Calculated properties

crystal  space group  case  theory  remark  highest optical phonon frequency at Γ [1/cm]  experimental value
BaPdNiGa  R3m  -  HSE06  without LO-TO splitting  206  -
Al2GeTe  I-42d  -  PET-MAD-S 1.6 (machine-learned potential)  without LO-TO splitting  393  -
HgZn2Te3  C2  -  PET-OMat-S (machine-learned potential)  without LO-TO splitting  181  -
GeSiC  P3m1  -  PET-OMat-S (machine-learned potential)  without LO-TO splitting  722  -
Ba2PtSe  P4/mmm  -  PET-MAD-S 1.6 (machine-learned potential)  without LO-TO splitting  130  -
Mg4GaSn  P4/mmm  -  PET-MAD-S 1.6 (machine-learned potential)  without LO-TO splitting  266  -
LiHg2BSe4  I-4  -  PBE0  without LO-TO splitting  586  -
RbCdIrBr4Cl2  C2  -  r²SCAN  without LO-TO splitting  310  -
BaPdGe3  I4mm  at 1 GPa  MACE-MPA-0 (machine-learned potential)  without LO-TO splitting  188  -
YHf2Al6  P6/mmm  -  HISS  without LO-TO splitting  442  -
ordered Mg0.8Zn0.2O  R-3m  -  PET-OMAD-S (machine-learned potential)  without LO-TO splitting  666  -
Ag3Al  P-6m2  -  r²SCAN  without LO-TO splitting  283  -
VGeSb  I4mm  -  PBEsol  without LO-TO splitting  234  -
CrHfWN3  P3m1  on the lattice of CrTiWN3  PBEsol  without LO-TO splitting  716  -
Sc2Te2Se  Cc  +4.5% shear strain between [010] and [001]  PBEsol  without LO-TO splitting  277  -
NiAgCu3  Imm2  -  HSE06  without LO-TO splitting  243  -
HgSnBiP  I2_12_12_1  on the lattice of HgSnBiAs  r²SCAN  without LO-TO splitting  265  -
omega-phase Ti  -  +2.4% uniaxial strain along [1-100], other dimensions held  spline MEAM (force field)  without LO-TO splitting  210  -
Cs2RbRhF6  R-3  +2.25% shear strain between [11-20] and [0001]  r²SCAN  without LO-TO splitting  544  -
TiIrRhCu  F-43m  -  HSE06  without LO-TO splitting  223  -
Ni4N  Pm-3m  +2.4% biaxial strain in the (001) plane, other dimensions held  r²SCAN  without LO-TO splitting  613  -
WO3  P-42_1m  +1.5% biaxial strain in the (001) plane  B3LYP  without LO-TO splitting  1044  -
HfZrCo2Zn  Imm2  +2.25% uniaxial strain along [010], other dimensions held  PBEsol  without LO-TO splitting  251  -
ordered In0.25Al0.75As0.5Sb0.5  R3m  +3% biaxial strain in the (0001) plane, other dimensions held  PET-OMAD-S (machine-learned potential)  without LO-TO splitting  335  -
ordered Ga0.6Al0.4As0.2Sb0.8  Imm2  +1.5% uniaxial strain along [010], other dimensions held  PET-OMat-S (machine-learned potential)  without LO-TO splitting  326  -
IrAgCuGa  F-43m  -  HSE06  without LO-TO splitting  193  -
CuGaCl4  I-4  -  MACE-MPA-0 (machine-learned potential)  without LO-TO splitting  326  -
A-type Y2O3  P-3m1  +5.4% shear strain between [0001] and [11-20]  r²SCAN  without LO-TO splitting  518  unstrained Y2O3 (Ia-3): highest zone-centre phonon 592 cm⁻¹ (powder, Raman)
Cd2HgBe2S5  R3m  -  PBEsol  without LO-TO splitting  624  -
Rh7Al  Fm-3m  -  PET-OMat-S (machine-learned potential)  without LO-TO splitting  273  -
SrCa4O5  C2/m  -  rigid-ion Morse (force field)  without LO-TO splitting  531  -
In2O3  P6_3/mmc  at 6 GPa  LC-ωPBE+SOC  without LO-TO splitting  673  In2O3 (Ia-3): highest zone-centre phonon 636 cm⁻¹ (at 10 K, by Raman spectroscopy, on a single crystal)